First-principles data

- NaScCl4 (P2/c): HSE06+D3 mean atomic volume 23.9 Å³/atom; vs measured: NaScCl4 (Pbcn): volume 25.52 Å³/atom (diffraction)
- Cs2SnF4 (Cmcm): r²SCAN+rVV10 mean atomic volume 24.6 Å³/atom
- BaAu2Bi2 (P4/nmm): r²SCAN+rVV10 mean atomic volume 28.6 Å³/atom
- Ti2N2IBr (P21/m): r²SCAN+D4 mean atomic volume 20.0 Å³/atom
- cristobalite-like boron phosphate: r²SCAN+rVV10 mean atomic volume 10.3 Å³/atom; vs measured: volume 10.38 Å³/atom (diffraction)
- Th2VN3 (Immm): r²SCAN+rVV10 mean atomic volume 14.7 Å³/atom
- HgCdS2 (Ibam): r²SCAN+rVV10 mean atomic volume 24.2 Å³/atom
- PtCuBe4 (R3m): r2SCAN mean atomic volume 9.7 Å³/atom
- Tl4Ba3S5 (P-3m1): r²SCAN+rVV10 mean atomic volume 31.1 Å³/atom
- beta-GaS (P63/mmc): HSE06 mean atomic volume 24.2 Å³/atom; vs measured: volume 21.57 Å³/atom (diffraction)
- SrCaPd2H4 (P4/mmm): r2SCAN mean atomic volume 12.8 Å³/atom
- MgIr4GaAl2 (P4/mmm): r2SCAN mean atomic volume 13.8 Å³/atom